Calculated properties

Within PBEsol, the LaRhGe(110) surface (I4_1md) (7.6 Å slab) is found to have an electron work function of 3.56 eV.
Hf4SbAsP2 (P-6m2) was studied in r2SCAN, where its a equals 3.756 Å, its length of lattice vector c equals 12.84 Å, its density equals 10.30 g/cm³, its mean nearest-neighbor separation equals 2.634 Å and its minimum interatomic distance equals 2.560 Å.
Experimentally, undoped LaVO4 (monoclinic monazite, P21/c) has a band gap of 3.5 eV (powder). Within HSE06, substitutional Ce on the vanadium site in tetragonal lanthanum orthovanadate (sublattice concentration 1/6) is found to have a calculated widest gap in the density of states around E_F of 2.987 eV and a calculated HOMO-LUMO gap of 0.000 eV.
Ba2UMnS5O (I4mm) was studied in PBEsol+SOC (remark: doubtful: the cell and its end members may not have kept one structure), where its Ba2UMnO6–Ba2UMnS6 mixing energy (Fm-3m endmembers as reference) equals -6.085 meV/atom.
Within r2SCAN, a neutral Fe-on-Cr antisite in Cr2FeGaN (P4/mmm) (30-atom cell) is found to have an average DOS within approximately ±0.4 eV of the Fermi level of 0.676 states/eV per atom, a spin polarization near the Fermi level of 0.56 %, a net magnetic moment of the simulation cell (spin only) of 46.26 μ_B and a maximum local spin moment of 2.542 μ_B.
Substitutional Si on the As site in InGa3P3As (R3m) (sublattice concentration 1/4) was studied in PBEsol (remark: doubtful: the moment doesn't fit the electron count, so bands are partly filled on this k-mesh), where its net magnetic moment of the simulation cell (spin only) equals 0.556 μ_B and its maximum local spin moment equals 0.103 μ_B.
Within r2SCAN, CsAuClF2 (C2/m) (remark: doubtful) is found to have a CBM effective mass of 6.52 m0.
Neutral Ga on the Si site in BaGa3Si (I4mm) (45-atom host supercell, chemical potentials taken from the elemental phases) was studied in PET-OMAD-S (machine-learned potential), where its defect formation enthalpy ΔH_f equals -0.34 eV.
Within HISS, the Sc3Hf2N4(001) surface (C2/m) (20.2 Å slab) is found to have an average DOS within approximately ±0.2 eV of the Fermi level of 0.309 states/eV per atom.
HfTiAu8Zn6 (Cmmm) was studied in MACE-MPA-0 (machine-learned potential), where its cell volume per atom equals 16.7 Å³/atom.
Within HSE06, the (001) surface of YAgS2 (P-421m) (16.3 Å film) is found to have a conduction band minimum below the vacuum level of 3.20 eV.
Within r2SCAN, Hf4AuGeC2 (Amm2) is found to have a cell volume per atom of 16.1 Å³/atom.
the RbLi2YCl6(11-20) surface (R-3) (9.7 Å slab) was studied in r2SCAN, where its surface energy per unit area equals 0.26 J/m^2.
the Ca3InGa(001) surface (Cmcm) (7.9 Å slab) was studied in HSEsol, where its electron work function equals 3.29 eV.
beta-technetium(III) chloride was studied in PBEsol+DMFT, where its maximum long-time d-shell magnetic moment in the paramagnetic phase equals 0.768 μ_B, its max. instantaneous d moment equals 1.682 μ_B and its mass enhancement m*/m equals 1.966.
Within PBEsol, substitutional S on the Se site (site 1 of 4) in KSb2Se4 (P-1) (sublattice concentration 1/16) is found to have a ΔE_sub of -0.08 eV.
Within PBEsol, Cs2Ca2PSb (P4mm) is found to have a c44 of 6.72 GPa, a Poisson's ratio from the Hill-averaged bulk and shear moduli of 0.268, a polycrystalline longitudinal sound velocity of 3.073 km s⁻¹, a polycrystalline transverse sound velocity of 1.731 km s⁻¹ and a Debye temperature from elastic constants of 171.0 K.
Within v2-sregTM, BaPtAl2 (R3m) is found to have an average DOS within approximately ±0.4 eV of the Fermi level of 0.679 states/eV per atom.
Ta5Al3 (Cmmm) was studied in r2SCAN, where its a equals 8.548 Å, its unit-cell edge length b equals 8.700 Å and its length of lattice vector c equals 3.660 Å.
Within rVV10, Mg2VI6 (P-31m) is found to have a c44 of 6.45 GPa, a maximum local spin moment of 2.720 μ_B and a Poisson's ratio from the Hill-averaged bulk and shear moduli of 0.276.
Sn3SbBi3 (P-1) was studied in HSE12s, where its average DOS within approximately ±0.4 eV of the Fermi level equals 0.473 states/eV per atom.
Within HSE06+D3(BJ), a neutral In-site vacancy (site 2 of 6) in In6SSe8 (Cm) (45-atom host supercell, chemical potentials taken from the elemental phases) (remark: doubtful: it includes the strain energy of another functional's geometry) is found to have a defect formation enthalpy ΔH_f of 4.06 eV.
A neutral O-site vacancy (next to 4 Mg) in Mg3Sn2ZnO6 (Pm) (24-atom host supercell, chemical potentials taken from the elemental phases) was studied in vdW-DF2 (remark: doubtful: it includes the strain energy of another functional's geometry), where its defect formation enthalpy ΔH_f equals 6.21 eV.
Within HSEsol, substitutional Ga on the As site in Sb2AsS2 (C2/m) (sublattice concentration 1/6) is found to have a calculated widest gap in the density of states around E_F of 0.925 eV and a calculated HOMO-LUMO gap of 0.925 eV.
Substitutional Au on the Ir site (next to 4 In and 8 Ir) in Ir6InAl (P4/mmm) (sublattice concentration 1/24) was studied in PBEsol, where its average DOS within approximately ±0.4 eV of the Fermi level equals 0.959 states/eV per atom.
Within r2SCAN, RuIrO4 (Cmmm) is found to have an average DOS within approximately ±0.2 eV of the Fermi level of 0.433 states/eV per atom.
Within HISS, Cd4HgSeTe4 (Cm) is found to have a calculated E_g (direct) of 1.070 eV and a harmonic mean of the directional hole effective masses of 0.211 m0.
A neutral Ni-site vacancy (site 4 of 4) in RhCoNi4Al6 (Pmm2) (24-atom host supercell, chemical potentials taken from the elemental phases) was studied in rMS-RPBEl (remark: doubtful: it includes the strain energy of another functional's geometry), where its defect formation enthalpy ΔH_f equals 1.13 eV.
Within r2SCAN, substitutional Na on the Zr site in ZrPd3Ge2 (Pmc2_1) (sublattice concentration 1/4) is found to have an average DOS within approximately ±0.4 eV of the Fermi level of 0.442 states/eV per atom.
Within vdW-DF, V substituting for Cr (site 1 of 2) in Cr3Se4 (P-1) (1 in 12) (remark: doubtful: it includes the strain energy of another functional's geometry) is found to have a ΔE_sub of -0.56 eV.
As measured, CdZn3O4 (alloy, P63mc) has a band gap of 2.46 eV (film, near-band-edge luminescence). CdZn3O4 (Pmn2_1) was studied in DD-r²SCANH, where its calculated widest gap in the density of states around E_F equals 2.500 eV and its calculated HOMO-LUMO gap equals 2.500 eV.
Within r2SCAN, MnAg3Se4 (I-42m) is found to have an a of 5.930 Å, a length of lattice vector c of 11.45 Å, a density of 5.730 g/cm³, a mean nearest-neighbor separation of 2.446 Å and a minimum interatomic distance of 2.349 Å.